DFT results

[DFT-PBEsol] CaTl2GeSe4 (I-42m): heat of formation = -0.72 eV atom⁻¹
[hybrid DFT (HSE06)] Sc₂ZrN₃ (Immm): Debye temperature ΘD from the average sound velocity = 844.4 K
[DFT-PBEsol] ordered Ga₀.₇₅Al₀.₂₅P₀.₅Sb₀.₅ (P3m1): cell volume per atom = 24.2 Å³/atom
[DD-RSH-CAM] Sn₃S₂Se₄ (P3m1), uniaxial [0001] strain of -1%: computed bandgap = 1.48 eV
[DFT (LDA)] ordered Cd₀.₂₅Zn₀.₇₅WO₄ (P2): computed lowest direct band-gap energy E_dir = 2.912 eV
[DFT-PBEsol] ScRhNi2 (P4/mmm): magnetic moment per atom = 0.17 μB per atom
[DFT (r2SCAN)] vanadium dioxide(R), uniaxial [110] strain of +2%: mean transverse normal strain = -0.260 %
[DFT-PBEsol] Ge3PbC4 (Pm): lowest Γ-point phonon frequency excluding acoustic modes (imaginary reported as negative) = 13.71 cm^-1
[evGW0@r²SCAN] In2GaAlS4 (I-4): computed bandgap = 2.56 eV
[DFT (r2SCAN)] beta-gallium(III) nitride, +2.4% biaxial strain parallel to (110): energy relative to the unstrained structure = 16.94 meV per atom, mean in-plane stress (negative in compression) = 9.658 GPa
[DFT (LDA)] KRbLi₂ZrTe₄ (P2): heat of formation = -1.03 eV atom⁻¹
[DFT (r2SCAN)] ordered Na₀.₅Li₀.₅NiO₂ (P-1): cell volume per atom = 9.2 Å³/atom
[vdW-DF3-opt2] α-PbO2 (Pbcn), +1% uniaxial strain along [100]: cell volume per atom = 13.9 Å³/atom; vs expt.: unstrained PbO2 (Pbcn): volume 13.49 Å³/atom (diffraction)
[MACE-MPA-0 (machine-learned potential)] Sr₂ZnO₂Br₂ (C2/m), -0.5% biaxial strain parallel to (100): energy relative to the unstrained structure = 0.232 meV per atom, mean in-plane stress (negative in compression) = -0.335 GPa
[GFN1-xTB (tight binding)] Be₄CdTe₅ (I-4m2) (remark: without LO-TO splitting): maximum zone-center phonon frequency (no LO-TO splitting) = 635 cm^-1
[DFT-PBEsol] Ru₃As₇P₅ (P1): polycrystalline transverse sound velocity = 3.716 km s⁻¹, Debye temperature ΘD from the average sound velocity = 474.1 K
[DFT (r2SCAN)] alpha-copper indium diselenide, +2.4% biaxial strain parallel to (110): energy relative to the unstrained structure = 9.077 meV per atom, mean in-plane stress (negative in compression) = 2.441 GPa
[DFT-PBEsol] BaSrPt (I4mm): compression modulus = 26 GPa
[SevenNet-0 (machine-learned potential)] Sr₂B₂S₅ (P1): heat of formation = -1.20 eV atom⁻¹
[DFT-PBEsol] PbZn₄S₂Se₃ (R3m), fixed HgZn₄S₂Se₃ cell (remark: without LO-TO splitting): maximum zone-center phonon frequency (no LO-TO splitting) = 363 cm^-1
[PET-OMat-S (machine-learned potential)] CsNa₂CuS₂ (I4/mmm): cell volume per atom = 28.5 Å³/atom
[SevenNet-l3i5 (machine-learned potential)] Hf4CoAg (P4/mmm) (remark: without LO-TO splitting): maximum zone-center phonon frequency (no LO-TO splitting) = 155 cm^-1
[r²SCAN+D3(BJ)-ATM] Ba₂AgCuTe₂F₂ (P-4m2): me* = 0.34 m₀
[HLE16] double perovskite strontium aluminum niobate, +2% biaxial strain parallel to (111): computed lowest direct band-gap energy E_dir = 2.958 eV
[hybrid DFT (HSE06)] HfPtS2 (R-3m): cell volume per atom = 20.6 Å³/atom
[r²SCAN+D3(BJ)-ATM] PtCuZn₄ (C2/m): D(E) averaged from about 0.2 eV below to about 0.2 eV above EF = 0.280 states/eV per atom
[HSE12s] α-AuO₂F₆, under an applied pressure of 1 GPa: computed bandgap = 2.68 eV
[SevenNet-l3i5 (machine-learned potential)] ordered Ba₀.₂₅Sr₀.₅Ca₀.₂₅S (Cmmm): polycrystalline transverse sound velocity = 2.704 km s⁻¹, Debye temperature ΘD from the average sound velocity = 294.7 K
[DFT (LDA)] ZrSnO₄ (Cmmm), under an applied pressure of 2 GPa (remark: without LO-TO splitting): maximum zone-center phonon frequency (no LO-TO splitting) = 771 cm^-1
[DFT-PBEsol] Ga₅PN₂Sb₂ (R3m): heat of formation = 0.07 eV atom⁻¹
[HSE12s] LaLu₂Cu (P4mm): cell volume per atom = 28.2 Å³/atom
[PET-OMat-S (machine-learned potential)] YMoB₄ (P6/mmm): compression modulus = 228 GPa